HfV2H4 in #88; GGA-PBE; volume 8.2 Å3/atom
fluorite TiO2 in #225; GFN1-xTB (tight binding); volume 9.0 Å3/atom; vs lab value: TiO2 (P42/mnm): volume = 10.41 Å³/atom (diffraction)
InGaAl2O6 in #6; RPBE (remark: doubtful: it includes the strain energy of another functional's geometry); formation energy -2.02 eV per atom
HfSnSe2S2, two-dimensional (2D) nanosheet, +0.8% uniaxial strain in its plane, at right angles to a shortest lattice vector; PET-OMat-S+D3(BJ) (machine-learned potential); E_strain 0.430 meV per atom; uniaxial stress (tension positive) 0.423 N/m
ferroselite (FeSe2); r²SCAN; modulus of rigidity (Hill average) 101.9 GPa; Young's modulus (Voigt–Reuss–Hill average) 240.7 GPa; ν_VRH 0.181; polycrystalline P-wave velocity 6.031 km/s; S-wave velocity of the polycrystalline material 3.763 km/s
Ca2PtZn in #38; PET-MAD-S 1.6 (machine-learned potential); volume 24.3 Å3/atom
AuBr in P42/ncm, -1.2% biaxial strain in the (001) plane; PBE+D3(BJ); E_strain 0.808 meV per atom; mean in-plane normal stress in the tension-positive convention -0.386 GPa
Al2Ga2P3As in #6, +1.6% uniaxial strain along [100], other dimensions held; PET-OMAD-S (machine-learned potential); E_strain 2.564 meV per atom; longitudinal stress in uniaxial tension (+) or compression (−) 2.427 GPa
Ta2Fe3Ga in #194; PET-OMat-S (machine-learned potential); frequency of the lowest Γ-point optical mode (negative values denote imaginary frequencies) 60.05 cm⁻¹
LaSi2TaO8 in #119; GGA-PBE; elastic tensor component C33 429.1 GPa; elastic tensor component C44 54.62 GPa; ν_VRH 0.330; polycrystalline P-wave velocity 6.825 km/s; S-wave velocity of the polycrystalline material 3.436 km/s; Debye temperature from elastic wave velocities 499.9 K
ordered NiGe0.5Si0.5 in #26, -3% biaxial strain in the (001) plane; SevenNet-l3i5 (machine-learned potential); volume 12.6 Å3/atom
TiCoCuAl in #99, +0.5% uniaxial strain along [100]; GGA-PBEsol; volume 12.7 Å3/atom
Li2Ag2Sn2Sb3As in #42, -2.4% biaxial strain in the (100) plane, other dimensions held; GGA-PBE (remark: doubtful); density of states within about 0.2 eV of the Fermi energy 0.153 states/eV per atom
Ba2SbTaO6 in #225, at 5 GPa; HSEsol; calculated minimum direct band gap 2.372 eV
Sr2ZrHfO6 in P4mm; SevenNet-0 (machine-learned potential) (remark: without LO-TO splitting); highest optical phonon frequency at Γ 764 cm⁻¹
trigonal Te in P3121; GGA-PBE; volume 34.4 Å3/atom; vs lab value: volume = 33.94 Å³/atom (diffraction)
Zn2SnGeO6 in C2/m, +2% uniaxial strain along [001]; LAK; calculated E_gap 2.29 eV
HfTi3Si2Ge2 in #6, +1% uniaxial strain along [100]; GGA-PBEsol; length of lattice vector a 5.152 angstrom; b lattice parameter 3.697 angstrom; cell length c 6.631 angstrom; density 6.884 g/cm³; average nearest-neighbor distance 2.544 angstrom; minimum first-shell coordination distance d_min of Ti 2.548 angstrom
Li2IrS3 in #12; GGA-PBEsol; density of states within about 0.4 eV of the Fermi energy 0.579 states/eV per atom
hexagonal BN, at 2 GPa; GGA-PBE; calculated E_gap 3.21 eV; vs lab value: BN (hexagonal, P63/mmc) at ambient pressure: band gap = 5.97 eV (single crystal)
ScAlO3 in R32, +1.5% biaxial strain in the (10-10) plane; PET-OMAD-S (machine-learned potential); volume 10.2 Å3/atom; vs lab value: unstrained ScAlO3 (Pnma): volume = 9.30 Å³/atom (283 K, diffraction)
Ag2MnN2 in P-3m1; AM05; density of states within about 0.2 eV of the Fermi energy 0.414 states/eV per atom; spin polarisation near the Fermi level 35.93 %; highest spin magnetic moment among all atomic sites 2.452 μB
R8 Ge; GGA-PBE; density of states within about 0.2 eV of the Fermi energy 0.137 states/eV per atom; modulus of rigidity (Hill average) 38.81 GPa; Young's modulus (Voigt–Reuss–Hill average) 94.39 GPa; ΔE relative to P63/mmc 130.8 meV per atom; vs lab value: Ge (Fd-3m): shear modulus = 54.5 GPa (isotropic aggregate from single-crystal elastic data), Young's modulus = 132 GPa
In4GaSbAs4 in #107; GGA-PBEsol (remark: doubtful); density of states within about 0.2 eV of the Fermi energy 0.461 states/eV per atom
ordered Ga0.5Al0.5N in #156, P3m1 order with 50% unlike pairs; PET-OMat-S (machine-learned potential); volume 11.2 Å3/atom
TaSbO5 in #38; r²SCAN; effective mass of electrons 0.47 m₀
ordered Hf0.25Zr0.75O2 in #121, at 6 GPa; SevenNet-l3i5+D3(BJ) (machine-learned potential) (remark: without LO-TO splitting); highest optical phonon frequency at Γ 693 cm⁻¹
NaH2AlCO5 in #74, +1% uniaxial strain along [001]; GGA-PBEsol; volume 9.7 Å3/atom; vs lab value: unstrained NaH2AlCO5 (Imma): volume = 9.84 Å³/atom (diffraction)
Cd3SeTe2 in I-4m2, -3.6% uniaxial strain along [100]; GGA-PBEsol; volume 31.8 Å3/atom
AgLi7O4 in #10; GGA-PBEsol; volume 12.4 Å3/atom
Cr3InN4 in #221; SevenNet-l3i5 (machine-learned potential) (remark: not the ground state); volume 10.2 Å3/atom
Be2YNbSi2 in #164, +2% biaxial strain in the (0001) plane, other dimensions held; LDA; density of states within about 0.2 eV of the Fermi energy 0.223 states/eV per atom